Within HSEsol, Sb2STe2 (R3m) is found to have a calculated lowest direct bandgap of 0.671 eV.
A sheet of GaSbBr6 (+6% biaxial strain in its plane) was studied in HSE06@PBE, where its calculated lowest direct bandgap equals 3.153 eV.
zincblende AlAs (F-43m) was studied in optB88-vdW, where its calculated lowest direct bandgap equals 1.928 eV. Experiment gives it a smallest direct gap of 3.1 eV.
BAl5N5P (P3m1) (+2.4% uniaxial strain along [0001]) was studied in rVV10, where its calculated lowest direct bandgap equals 1.420 eV.
Within HSE06, Hf3ZrO8 (C222) is found to have a calculated lowest direct bandgap of 5.951 eV.
Within rVV10, ordered W0.5Mo0.5Se2 (P-3m1) is found to have a calculated lowest direct bandgap of 1.162 eV. Experiment gives W0.5Mo0.5Se2 (alloy, P63/mmc) a smallest direct gap of 1.6 eV (80 K, reflectance).
Within r2SCAN, ordered PbS0.5Se0.5 (R-3m) is found to have a calculated lowest direct bandgap of 0.737 eV. Experimentally, PbS0.5Se0.5 (alloy, Fm-3m) has a band gap of 0.33 eV (300 K).
A sheet of BN was studied in HSE06, where its calculated lowest direct bandgap equals 6.097 eV.
ordered MoSe1.5Te0.5 (P3m1) (-2.25% biaxial strain in the (0001) plane, other dimensions held) was studied in HSE06@PBE, where its calculated lowest direct bandgap equals 1.629 eV. When MoSe1.5Te0.5 (alloy, P63/mmc) is measured, the optical gap is 1.42 eV (1 layer, photoluminescence peak).
A sheet of CoPS4 was studied in PBEsol, where its calculated lowest direct bandgap equals 0.983 eV.
rhombohedral CsGeBr3 was studied in HSEsol, where its calculated lowest direct bandgap equals 0.843 eV.
Within HSE06, wurtzite MgO (P63mc) is found to have a calculated lowest direct bandgap of 5.094 eV. As measured, MgO (Fm-3m) has a band gap of 7.8 eV (direct).
CdLi6O4 (P4_2/nmc) was studied in LDA+U, where its calculated lowest direct bandgap equals 2.653 eV.
Al3GaCdZnO8 (R3m) (+1.5% biaxial strain in the (0001) plane, other dimensions held) was studied in HSE06@PBE, where its calculated lowest direct bandgap equals 4.393 eV.
AlB2N3 (Cm) (+2% uniaxial strain along [001]) was studied in HSE06@PBE, where its calculated lowest direct bandgap equals 4.763 eV.
Ga2B2N3As (Pmm2) was studied in HSE06@PBE, where its calculated lowest direct bandgap equals 1.918 eV.
AlIn2YN4 (P2/m) was studied in r2SCANh, where its calculated lowest direct bandgap equals 2.090 eV.
Within WC, Li2AgSb (Cmcm) (+2.4% biaxial strain in the (001) plane) (remark: doubtful: the gap is so narrow that the bands may be crossed or inverted) is found to have a calculated lowest direct bandgap of 0.234 eV.
wurtzite GaP (+1.5% biaxial strain in the (0001) plane, other dimensions held) was studied in LDA, where its calculated lowest direct bandgap equals 1.054 eV. When GaP (P63mc) is measured, the band gap is 2.19 eV (nanostructure, film, 10 K, photoluminescence excitation).
Ca2TiSnO6 (P4/mmm) was studied in PW91, where its calculated lowest direct bandgap equals 2.419 eV.
Within PBE0@PBE, NbNO (I4_1md) (at 8 GPa) is found to have a calculated lowest direct bandgap of 3.428 eV. In the lab, NbNO (P21/c) shows an optical gap of 2.1 eV (at an unstated temperature, on a film).
ScBiO2Se (I4mm) was studied in HSE06, where its calculated lowest direct bandgap equals 2.709 eV.
Within vdW-DF2, ZnBaCO3F2 (P6_3/m) is found to have a calculated lowest direct bandgap of 5.439 eV.
ordered In0.25Al0.75Sb (Amm2) was studied in PBEsol, where its calculated lowest direct bandgap equals 0.809 eV.